Calculated properties

* defect chalcopyrite zinc indium telluride, temperature: 300: Boltzmann equation in PBEsol mean lattice thermal conductivity at 300 K by the Boltzmann equation in PBEsol 2.69 W/(m K), lattice thermal conductivity in its worst direction at 300 K by the Boltzmann equation in PBEsol 2.51 W/(m K), ratio of the best direction's lattice thermal conductivity to the worst's at 300 K by the Boltzmann equation in PBEsol 1.11, mean width of the phonons, as a share of their frequency, at 300 K by the Boltzmann equation in PBEsol 1.20 %, share of the lattice thermal conductivity that is tunnelling between modes at 300 K by the Boltzmann equation in PBEsol 2.00 % [experiment: thermal conductivity = 2.1 W/(m K) (300 K)]
* orthorhombic nickel arsenate, temperature: 300, grain: 50: Boltzmann equation in PBEsol (remark: without scattering by spins) mean lattice thermal conductivity at 300 K by the Boltzmann equation in PBEsol 13.82 W/(m K), lattice thermal conductivity in its worst direction at 300 K by the Boltzmann equation in PBEsol 11.62 W/(m K), ratio of the best direction's lattice thermal conductivity to the worst's at 300 K by the Boltzmann equation in PBEsol 1.34, mean lattice thermal conductivity in grains of 50 nm at 300 K by the Boltzmann equation in PBEsol 5.70 W/(m K)
* Sc₇Ru₂Te₂ (No. 44), temperature: 300: Boltzmann equation in PBEsol (remark: without scattering by electrons; metallic, and in good metals electrons carry most of the heat; the lattice part leaves out scattering by electrons, so may be too high) mean lattice thermal conductivity at 300 K by the Boltzmann equation in PBEsol 2.07 W/(m K), lattice thermal conductivity in its worst direction at 300 K by the Boltzmann equation in PBEsol 1.85 W/(m K), ratio of the best direction's lattice thermal conductivity to the worst's at 300 K by the Boltzmann equation in PBEsol 1.26
* Ba₂CrNbO₆ (No. 194), temperature: 300: Boltzmann equation in PBEsol (remark: without scattering by spins) mean lattice thermal conductivity at 300 K by the Boltzmann equation in PBEsol 5.09 W/(m K), lattice thermal conductivity in its worst direction at 300 K by the Boltzmann equation in PBEsol 4.75 W/(m K), ratio of the best direction's lattice thermal conductivity to the worst's at 300 K by the Boltzmann equation in PBEsol 1.11